Within r2SCAN, without spin-orbit coupling, over all directions, TlScS2 (R-3m, no. 166) is found to have a me* of 0.81 mₑ.

CoGeTe (Pbca) was studied in DFT-HSE06, where its calculated band-gap energy equals 0.79 eV. When it is measured, the band gap is 0.6 eV (orthorhombic, approximate).

Within DFT-HSE06, Sr7CoRh8Te8O48 (P1, no. 1) (remark: the magnetic order is undecided) is found to have a magnetization M of 0.15 Bohr magnetons per atom.

Within DFT-r2SCAN, the (-111) facet of Sr8Cr7O28(SeO4) (P1, no. 1) (no spin) is found to have a surface energy of 0.37 J m⁻².

a (-111)-oriented Cu5Cr2O10 surface (P-1, no. 2) was studied in r2SCAN+U+rVV10, where its surface energy equals 0.52 J m⁻².

a (110)-oriented Th5Rh2 surface (C2/c, no. 15) was studied in DFT-r2SCAN, where its vacuum work function equals 3.04 eV.

Within DD-r2SCANH with spin-orbit coupling, CuCd2AlTe4 (I-42m, no. 121) is found to have a lowest direct band-to-band transition energy minus band gap in DD-r2SCANH of 0.00 eV.

chalcopyrite CuBS2 (start: HSE06) was studied in GW (G0W0 from HSE06), where its calculated band-gap energy equals 2.90 eV. Experimentally, CuBS2 (I-42d) has an optical gap of 3.61 eV (at an unstated temperature, by diffuse reflectance, on a powder).

Within DFT-r2SCAN, TiTaN (Cmmm, no. 65) is found to have a magnetization M of 0.00 Bohr magnetons per atom.

TaNiAl (F-43m, no. 216) was studied in DFT-r2SCAN, where its D_calc equals 9.39 g cm⁻³ and its crystal binding energy relative to isolated atoms equals 5.78 eV/atom.

Within derived from HSE06, and from the study of doping limits (r2SCAN, against HSE06's band edges), B3 calcium oxide is found to have an energy difference between the n-type and p-type doping limits of 6.09 eV.

Within DFT-HSE06, double perovskite Sr2ZnTeO6 (I4/m, no. 87) is found to have a calculated band-gap energy of 3.46 eV. As measured, Sr2ZnTeO6 (C2/m) has a band gap of 4.14 eV (powder, 298 K, diffuse reflectance).